hexagonal hafnium diboride (HfB$_2$) (space group P6/mmm), at 16 GPa by PBEsol -> cell volume per atom 9.2 Å³ per atom; vs expt.: HfB2 (P6/mmm) at ambient pressure: volume = 9.90 Å³/atom (diffraction)
orthorhombic AlSc$_4$N$_5$ (space group Immm), +2.4% biaxial strain in the (010) plane by HSE06 -> calculated E$_g$^dir 1.756 eV
Na4In2SbAs (space group P4/mmm) by revPBE -> formation energy from the elements -0.20 eV atom⁻¹
tetragonal ZnLiPSe$_4$ (space group I-4) by PET-MAD-S 1.6 (machine-learned potential) -> cell volume per atom 25.0 Å³ per atom
cubic sulfur (S) (space group Pm-3m) by PET-MAD-S 1.6 (machine-learned potential) -> incompressibility 81 GPa; vs expt.: S (orthorhombic, Fddd): bulk modulus = 7.7 GPa
SnGeSi8C10 (space group Pm), +3.6% shear strain between [001] and [010] by HSE06@PBE -> calculated E$_g$ 1.88 eV
trigonal SnSi$_3$C$_2$Ge$_2$ (space group P3m1) by LDA -> density of states within about 0.2 eV of the Fermi energy 0.129 states/eV per atom
orthorhombic TiSrSi$_2$ (space group Pmc2$_1$), at 2 GPa by PBEsol -> longest center-to-vertex distance in the Si coordination polyhedron 2.608 Å, volume strain ε$_V$ -3.397 %
kesterite-type copper zinc germanium selenide, -2.25% biaxial strain in the (001) plane, other dimensions held by PBEsol -> strain energy per atom 11.22 meV atom⁻¹, average in-plane stress (σ$_{xx}$ + σ$_{yy}$)/2 (tensile > 0) -3.808 GPa
wurtzite CdS (space group P63mc) by PBEsol -> unit-cell parameter a 4.125 Å, length of lattice vector c 6.711 Å, density 4.852 g/cc, mean nearest-neighbour (NN) spacing 2.522 Å, d$_{min}$(S–first shell) 2.522 Å, longest center-to-vertex distance in the S coordination polyhedron 2.527 Å; vs expt.: a = 4.136, c = 6.714 Å, density = 4.82 g/cm³ (300 K)
SnSiGe (space group Cm), -0.8% biaxial strain in the (100) plane by SevenNet-l3i5 (machine-learned potential) (remark: without LO-TO splitting) -> highest phonon wavenumber at q = 0 (without LO–TO splitting) 355 cm⁻¹
monoclinic AlGa$_3$N$_4$ (space group Cm), -3% biaxial strain in the (010) plane, other dimensions held by HSE06@PBE -> calculated E$_g$^dir 3.959 eV; vs expt.: AlGa3N4 (alloy, P63mc): band gap = 3.95 eV (film, 106 nm, 300 K, spectroscopic ellipsometry)
CsCl-type ruthenium monosilicide by PET-OMat-S (machine-learned potential) -> modulus of rigidity (Hill average) 118.1 GPa, E$_{Hill}$ 305.8 GPa, elastic modulus C$_{11}$ 493.2 GPa, elastic modulus C$_{12}$ 126.5 GPa, elastic modulus C$_{44}$ 87.30 GPa, ν$_H$ 0.295
trigonal Al$_6$N$_2$As$_3$Sb (space group P3m1) by PET-MAD-S 1.6 (machine-learned potential) -> modulus of rigidity (Hill average) 30.44 GPa, E$_{Hill}$ 81.25 GPa, elastic modulus C$_{11}$ 107.2 GPa, elastic modulus C$_{12}$ 71.19 GPa, elastic modulus C$_{13}$ 52.18 GPa, elastic modulus C$_{33}$ 181.8 GPa
rock-salt lead selenide (space group Fm-3m), +1.6% biaxial strain in the (001) plane, other dimensions held by GW (G₀W₀@PBE) -> calculated E$_g$ 0.85 eV; vs expt.: unstrained PbSe (Fm-3m): band gap = 0.26 eV (295 K, optical absorption edge)
HfTi3Si4 (space group Pm) by PBEsol -> density of states within about 0.2 eV of the Fermi energy 0.290 states/eV per atom